First-principles data

Zr2NbTe6 (space group C2/m), sheet, 2 layers; rVV10; work function 4.9 eV
enargite-type Cu3PS4, tellurium replacing sulfur (Te_S) (site 1 of 3), 1-in-16 replacement; DFT (r2SCAN); lattice constant a 7.271 Å; lattice constant b 6.373 Å; lattice constant c 6.084 Å; mean distance from the doped site to its 4 nearest neighbours 2.493 Å; change in volume per atom 2.790 %
Al3InPAsSb2 (space group Amm2); DFT-PBEsol; bulk modulus 60 GPa
Ga2Zn2Y (space group P4/nmm); SevenNet-0 (machine-learned potential); shear modulus (Hill average) 11.55 GPa; Young's modulus (Hill average) 32.93 GPa; elastic constant C11 81.48 GPa; elastic constant C12 64.73 GPa; elastic constant C13 67.94 GPa; elastic constant C33 112.8 GPa
SnCdSeTe (space group R3m), neutral tellurium-on-selenium antisite (Te_Se), 28-atom simulation cell, with respect to the elemental phases; r2SCAN+D3(BJ) (remark: doubtful: it includes the strain energy of another functional's geometry); formation energy 0.1 eV
Hf2MgC (space group R-3m), (11-20) surface plane, t_film = 9.8 Å; TM; work function 3.4 eV
Y4ScSe7 (space group Cm), S substituting for Se (site 5 of 7), 1 in 21; rev-vdW-DF2; density of states within about 0.4 eV of the Fermi level 0.238 states/eV per atom
ZnCuAuHf (space group F-43m); DFT (r2SCAN); density of states within about 0.2 eV of the Fermi level 0.336 states/eV per atom; mean Fermi velocity 6.269 10⁵ m/s
SrPtSi (space group P4/nmm); DFT-PBEsol; volume 23 Å³/atom
Pd5Au4Bi (space group P4/mmm); DFT-PBEsol; calculated band gap 0.0 eV
fluorite CeO2; PBE0-1/3; calculated widest gap near the Fermi level 5.476 eV; calculated gap between filled and empty levels 5.476 eV [experiment: band gap = 3.15 eV]
MgTe (space group R3m), chlorine replacing tellurium (Cl_Te) (site 3 of 3), 1-in-12 replacement; hybrid DFT (HSE06); calculated widest gap near the Fermi level 2.399 eV; calculated gap between filled and empty levels 0.000 eV [experiment: undoped MgTe (F-43m): band gap = 3.6 eV]
GaCr2C MAX phase; rMS-RPBEl; density of states within about 0.4 eV of the Fermi level 0.810 states/eV per atom
Y4SeS2 (space group R-3m), (10-11) surface plane, t_film = 13.3 Å; hybrid DFT (HSE06); density of states within about 0.2 eV of the Fermi level 0.504 states/eV per atom
Hf6PtIn2 (space group P-62m), neutral Hf vacancy (13-fold site), 27-atom cell; optB88-vdW; density of states within about 0.4 eV of the Fermi level 0.885 states/eV per atom
ordered MgS0.25Te0.75 (space group Pmm2), neutral magnesium vacancy (V_Mg) (next to 4 Te), 32-atom supercell; MS1; net spin moment of the cell 2 μB; largest spin moment on one atom 0.235 μB
WGe2 (space group I4/mmm), hafnium replacing tungsten (Hf_W), 1-in-9 replacement; DFT (r2SCAN); substitution energy -1.2 eV
ordered CaGa1.5Al0.5 (space group Cm), (010) surface plane, t_film = 4.5 Å; r2SCAN+D3(BJ); surface energy 1.1 J/m2
BaAs2P (space group C2/m); DFT-PBEsol; volume 26 Å³/atom
Zn2Cd6S2AsSe5 (space group Pm), near configuration; hybrid DFT (HSE06); calculated gap between filled and empty levels 0.000 eV
Zn4AgSc (space group P63mc); DFT (r2SCAN); volume 16 Å³/atom
Ba4SbTe2Br (space group I4/mmm); rev-vdW-DF2 (remark: doubtful: it includes the strain energy of another functional's geometry); formation energy -1.7 eV/atom
PtFe2 (space group Pnma); DFT (r2SCAN); density of states within about 0.4 eV of the Fermi level 0.638 states/eV per atom; spin polarisation near the Fermi level -60.11 %; largest spin moment on one atom 3.129 μB
Pd2Au3In2 (space group C2/m), (100) surface, 8.6 Å film; vdW-DF3-opt2; work function 4.9 eV